DFT results

Q: What does r²SCAN give for B2 YMg in Pm$\bar{3}$m, No. 221?
A: The average volume per atom is 27.7 Å³ per atom.
In the lab, it shows a volume of 27.65 Å³/atom (diffraction).

Task: estimate the Boltzmann equation in r2SCAN result for Cd$_2$ScSbO$_6$ in R3, No. 146.
Answer: relative coherence contribution to the lattice thermal conductivity at 300 K (BTE, r2SCAN) 8.53 %, anisotropy factor κ$_{lat}$(max)/κ$_{lat}$(min) at T = 300 K from the BTE with the r2SCAN meta-GGA 1.04, lattice thermal conductivity along the least conductive direction at 300 K (r2SCAN) 4.36 W/(m K), r2SCAN BTE mode-averaged phonon linewidth normalized by frequency at 300 K 3.23 % and r2SCAN BTE lattice thermal conductivity at 300 K, averaged over x, y and z 4.48 W/(m K)

Q: What does r2SCAN+rVV10 give for Cs$_2$PtI$_4$ (cesium platinum iodide) in P4/mmm, No. 123?
A: The average volume per atom is 49.0 Å³ per atom.

Q: What does r²SCAN give for AgSnF6 in P-1?
A: The largest local moment is 0.62 μB, the μ$_{0M}$ is 0.00 T and the magnetic energy difference ΔE = E$_{other}$ − E$_{FM}$ (lowest-energy other order) is -2 meV per magnetic atom.

Task: estimate the r2SCAN+U linear response, Monte Carlo result for the Gd-Ni compound GdNi in Cmcm, No. 63 (transition: Curie).
Answer: T$_C$ from linear-response J$_{ij}$ 228 K
Measurements on it find a Curie temperature of 73 K.

Task: estimate the r²SCAN result for a (013)-oriented surface of Tb-Rh-Cd compound Tb$_6$RhCd$_5$ in Immm, No. 71.
Answer: surface energy 1.10 J m⁻²

Task: estimate the r2SCAN+rVV10 result for KAgCO3 in Ibca.
Answer: theoretical density 4.12 g/cc, energy relative to competing phases -38 meV per atom and E$_{coh}$ 4.84 eV/atom
In the lab, KAgCO3 (phase not stated) shows a density of 3.769 g/cm³.

Q: What does r²SCAN give for a (100)-oriented surface of Mg(BrO$_3$)$_2$·H$_2$O in P2$_1$/c, No. 14?
A: The surface energy is 0.27 J m⁻².